First-principles data

With DFT-HSE06, we obtain for the (100) surface of CdZn4S2Se3 in Imm2 (7.9 Å film) a surface energy of 0.36 J/m².
Calculations on monoclinic Ba4Zn2As2BiSb in Pm with DFT-r2SCAN yield a hole mass (harmonic mean over directions) of 0.171 m_e and an energy of mixing from Ba2ZnAsSb and Ba2ZnAsBi in the P21/m structure of 0.765 meV/atom.
Calculations on a neutral N vacancy (site 3 of 5) in Ga4Al2N5P in Cm (36-atom cell) with DFT-HSE06 yield a calculated widest gap near the Fermi level of 0.536 eV, a calculated gap between filled and empty levels of 0.536 eV, a net spin moment of the cell of 1 μB and a largest spin moment on one atom of 0.102 μB.
With DFT-r2SCAN, we obtain for the tetragonal tin germanide SnGe4 (100) surface in I41/a (9.2 Å film, hydrogen-capped) a surface energy relative to the bulk and H2 molecules of 0.431 J/m².
Calculations on a Sn atom occupying a vanadium lattice site (Sn_V) (site 2 of 2) in tetragonal yttrium indium vanadium oxide YInV2O8 in I-4m2 (1 in 6) with r2SCAN+D3(BJ)-ATM yield a substitution energy of 6.91 eV.
With DFT-PBEsol, we obtain for a neutral missing Sc atom (v_Sc) (next to 2 I and 4 S) in a sheet of Sc2S2BrI (36-atom cell) a calculated widest gap near the Fermi level of 1.375 eV and a calculated gap between filled and empty levels of 0.000 eV.
With DFT-PBEsol, we obtain for a Pd atom occupying a Zn lattice site (Pd_Zn) in 2H-ZnS (1 in 18) a net spin moment of the cell of 2 μB and a largest spin moment on one atom of 0.760 μB.
Calculations on a Sn atom occupying an As lattice site (Sn_As) in chalcopyrite MgSiAs2 (5% Sn) with DFT-HSE06 yield a calculated widest gap near the Fermi level of 0.774 eV, a calculated gap between filled and empty levels of 0.774 eV, a net spin moment of the cell of 1 μB and a largest spin moment on one atom of 0.204 μB. Measurements on undoped MgSiAs2 (I-42d) find an optical gap of 1.83 eV (at an unstated temperature).
With optB88-vdW, we obtain for the (110) surface of Ir3Rh5 in P4/mmm (9.5 Å film) (remark: doubtful: it includes the strain energy of another functional's geometry) a surface energy of 2.88 J/m².
Calculations on the tetragonal NaLiSeO4 (100) surface in I-4 (13.2 Å film) with DFT-HSE06 yield a surface energy of 0.31 J/m².
Calculations on rhombohedral Ir6TeS3 in R3 with PET-OMAD-S (machine-learned potential) yield a formation energy of 0.23 eV per atom.
With DFT-HSE06, we obtain for triclinic Mg3ZnGa4 intermetallic in P-1 a density of states within about 0.4 eV of the Fermi level of 0.301 states/eV per atom.